DFT results

1. rhombohedral KNa2LaI6 in R3, biaxial ε_∥ = +0.5%, (0001) plane: r2SCAN cell volume per atom 43.8 Å^3/atom
2. tetragonal CaPdSi in P4/nmm: r2SCAN calculated density 4.727 g cm⁻³, average nearest-neighbor distance 2.684 angstrom, unit-cell edge length a 4.295 angstrom, lattice constant c 6.650 angstrom, average of the 4 shortest interatomic distances from the Pd site 2.489 angstrom
3. tetragonal ScInN2 in P-4m2: LDA highest zone-center phonon frequency of the computed cell 636.7 cm^-1
4. C40 CrSi2 in P6222: HSE06 cell volume per atom 11.4 Å^3/atom; vs lab value: volume 12.02 Å³/atom (diffraction)
5. tetragonal CuAuIn2S4 in I-4: HLE17 effective mass of electrons 0.11 mₑ
6. trigonal Pt3Pd2 in P-3m1: SevenNet-l3i5 (machine-learned potential) lowest Γ-point phonon frequency excluding acoustic modes (imaginary reported as negative) 41.07 cm^-1
7. trigonal AcScTeO6 in P312: HSE12+SOC calculated energy band gap 5.23 eV
8. rhombohedral Na4RaP2 in R-3m, -2% uniaxial strain parallel to [1-100]: r2SCAN (remark: without LO-TO splitting) highest-frequency Γ mode without LO–TO splitting 255 cm^-1
9. Mg4SSe2Te in P-4m2: r2SCAN cell volume per atom 27.0 Å^3/atom
10. Mg7In in Fm-3m: PBEsol bulk elastic modulus 39 GPa
11. cubic Ba2FeH6 in Fm-3m: r2SCAN formation enthalpy -0.54 eV atom⁻¹
12. cubic NaPd2 in Fd-3m: HISS lowest Γ-point phonon frequency excluding acoustic modes (imaginary reported as negative) 88.55 cm^-1
13. tetragonal BaPtGe3 in I4mm: MACE-MPA-0 (machine-learned potential) formation enthalpy -0.64 eV atom⁻¹
14. Rh3Pt3Au2Zn4 in I4/mmm, -2.4% uniaxial strain along [001], other dimensions held: HSE06 calculated energy band gap 0.00 eV
15. orthorhombic In3AlN4 in Amm2: PBEsol cell volume per atom 14.1 Å^3/atom
16. tetragonal Sc3O4Br in P4/mmm: PBEsol (remark: doubtful) reciprocal of the direction-averaged inverse hole effective mass 0.932 mₑ
17. cubic ZrPd2Mg in Fm-3m: r2SCAN density of states within about 0.2 eV of the Fermi energy 0.591 states/eV per atom
18. hexagonal VTe2 in P-6m2, biaxial ε_∥ = -1%, (0001) plane: LDA highest spin moment of any atom 1.042 Bohr magnetons
19. tetragonal In4GeSb2S in I-42m: r2SCAN formation enthalpy -0.27 eV atom⁻¹
20. tetragonal LaMn2AlGaB in P4mm: r2SCAN (remark: doubtful) elastic stiffness constant C44 75.43 GPa, ν (Hill average) 0.200, polycrystalline longitudinal sound velocity 5.608 km/s, transverse sound velocity v_t of the polycrystalline aggregate 3.433 km/s, Θ_D (elastic) 440.9 K
21. hexagonal AuGaSSe in P63mc: r2SCAN+D3(BJ) calculated density 6.912 g cm⁻³, average nearest-neighbor distance 2.422 angstrom, unit-cell edge length a 3.675 angstrom, lattice constant c 15.52 angstrom, average of the 4 shortest interatomic distances from the Au site 2.495 angstrom
22. cubic IrRhZnGa in F-43m, biaxial ε_∥ = -1.5%, (110) plane: MACE-MPA-0 (machine-learned potential) lowest Γ-point phonon frequency excluding acoustic modes (imaginary reported as negative) 157.6 cm^-1
23. Ni2Sn3 in P63/mmc: r2SCAN elastic stiffness constant C33 183.2 GPa, elastic stiffness constant C44 61.75 GPa, ν (Hill average) 0.295, polycrystalline longitudinal sound velocity 4.558 km/s, transverse sound velocity v_t of the polycrystalline aggregate 2.457 km/s, Θ_D (elastic) 307.5 K
24. cubic HfZr3Ir4As4 in P-43m: BEEF-vdW bulk elastic modulus 151 GPa